Computed values

| crystal | symmetry | system | theory | remark | computed smallest direct gap [eV] | expt. |
|---|---|---|---|---|---|---|
| wurtzite gallium arsenide | - | - | RPBE | doubtful: the gap is so narrow that the bands may be crossed or inverted | 0.082 | GaAs (cubic, F-43m): band gap 1.4 eV (298 K) |
| Al3Sb2As | P3m1 | - | PBE0@PBE | - | 1.594 | - |
| In₂Ga₃As₅ | C2, monoclinic | - | HSE06 | - | 0.585 | Ga0.6In0.4As (alloy, F-43m): band gap 0.9 eV (polycrystal, direct, n-type, extrapolated to 0 K, optical absorption) |
| CSnO₄ | C2, monoclinic | - | GW (G0W0 from PBE) | - | 3.274 | - |
| beta-tin nitride | - | (0001) in-plane biaxial strain of -2% | SCAN | - | 0.599 | unstrained Sn3N4 (γ, spinel, Fd-3m): band gap 1.55 eV |
| MgGeSn2N4 | C2 | +4.5% shear strain between [001] and [010] | HSE06@PBE | - | 1.524 | - |
| calcium titanate (CaTiO₃) | P4mm, tetragonal | lattice parameters set to SrTiO₃ values | HSE06+D3(BJ) | - | 4.246 | unstrained CaTiO3 (orthorhombic perovskite, Pnma): smallest direct gap 3.5 eV (Gamma-Gamma, approximate) |
| aluminum tantalate (AlTaO₄) | I4₁md, tetragonal | - | PBE0@PBE | - | 5.318 | - |
| K₃NaSe₂O₆ | P3̄, trigonal | - | r2SCAN | - | 5.101 | - |
| PbAl₂TiO₆ | R32, rhombohedral | at 6 GPa | PBE | - | 1.112 | - |
| epsilon-gallium telluride | - | - | HSE06+D3(BJ) | - | 1.108 | GaTe (P63/mmc): smallest direct gap 1.45 eV (film, optical transmission) |
| CdZnSSe | P3m1, trigonal | - | WC | - | 1.094 | Cd0.5Zn0.5S0.5Se0.5 (wurtzite, P63mc): band gap 2.45 eV (film, 300 K, optical transmission) |
| Ge₃Si₅ | Cm, monoclinic | +1.5% axial strain along [100] at fixed cross-section | PBEsol | - | 0.692 | - |
| TiGeO₄ | P6₃mc, hexagonal | lattice parameters set to TiSnO₄ values | PBEsol | - | 3.182 | - |
| CdZnTe₂ | P4̄m2, tetragonal | - | PBEsol | - | 0.861 | - |
| HfSSe | P3m1, trigonal | - | LDA | - | 1.479 | - |
| Ga4TeSeS2 | P3m1 | -0.8% biaxial strain in the (0001) plane | PBE+D3(BJ) | - | 0.218 | - |
| HfNiSi | F-43m | - | HSE06 | - | 1.594 | - |
| tetragonal lead titanate | P4mm, tetragonal | biaxially strained by +2% in the (001) plane, cell otherwise fixed | GW (G0W0 from LDA) | - | 4.581 | - |
| Sc₂ZrGeO₇ | Cmc2₁, orthorhombic | - | PBE | - | 1.884 | - |
| Ba₂TiSnO₆ | P4mm, tetragonal | - | GLLB-SC | - | 4.804 | - |
| Sc₃Ga₂AlN₆ | Cm, monoclinic | at 16 GPa | r2SCAN | - | 2.576 | - |
| lanthanum lutetium oxide (LaLuO₃) | P2₁/m, monoclinic | (100) in-plane biaxial strain of +1.2% | rSCAN | - | 4.419 | unstrained LaLuO3 (perovskite, Pnma): optical gap 5.6 eV |
| CuAu-I AlGaAs₂ | - | (110) in-plane biaxial strain of -3% | PBE+D3 | - | 0.977 | - |